## calcium titanium platinum oxide (Ca2TiPtO6) (I4/m, No. 87)
LDA results
mean atomic volume: 11.0 Å3/atom

## Pd4AlGa3 (Im-3m)
HSE06 results
bulk modulus B_0: 156 GPa

## intermetallic Ti5Pd (P4/mmm, No. 123)
BEEF-vdW results
E_f: -0.17 eV/atom

## niobium gallium silicide (Nb4GaSi) (I422, No. 97)
HSE06 results
density of states within about 0.2 eV of the Fermi energy: 0.510 states/eV per atom

## Ga2Al3As4N (R3m, No. 160)
r2SCAN results
E_f: -0.48 eV/atom

## cadmium lead fluoride (CdPbF6) (R-3, No. 148)
RPA@r2SCAN results
E_f: -2.09 eV/atom

## indium gallium aluminum arsenide (In2GaAlAs4) (I-42m, No. 121)
B1WC results
calculated VBM–CBM gap: 1.02 eV

## intermetallic Mg2ZrZn6 (P6/mmm, No. 191)
PBEsol results
remark: without LO-TO splitting
highest Γ-point phonon frequency: 216 cm-1

## MgBeSi2P4 (I-4, No. 82)
PBEsol results
remark: doubtful
average ε_∞: 9.542
zero-frequency electronic refractive index (directional average): 3.089

## lithium silver indium chloride (Li3AgIn2Cl6) (C2, No. 5)
r2SCAN results
average ε_∞: 3.793
zero-frequency electronic refractive index (directional average): 1.948

## SiSbH (P3m1)
PBEsol+D3(BJ) results
remark: doubtful: it relaxed to a cell whose proportions differ from the given one's by over 8%
m_e*: 0.23 m_0

## Sn3AsO4F3 (R3, No. 146), on the lattice of Sn3PO4F3
PBEsol results
remark: without LO-TO splitting
highest Γ-point phonon frequency: 812 cm-1

## Ta4BN (I-4m2)
r2SCAN results
ρ_ab (phonon-limited, 300 K): 96.30 μΩ cm
phonon contribution to the c-axis resistivity at 300 K: 187.9 μΩ cm
electron-phonon interaction constant lambda: 1.153
300 K electron mean free path: 1.546 nm

## GeSb2Se2Te2 (R-3m), +1% biaxial strain in the (10-10) plane
r2SCAN results
remark: without LO-TO splitting
highest Γ-point phonon frequency: 175 cm-1

## Cs2RuBr5Cl (I4mm, No. 107)
HSE12s results
calculated VBM–CBM gap: 2.00 eV

## Mo2B (P-31m)
PBEsol results
mean atomic volume: 12.8 Å3/atom
experiment: Mo2B (I4/mcm): volume = 12.15 Å³/atom (diffraction)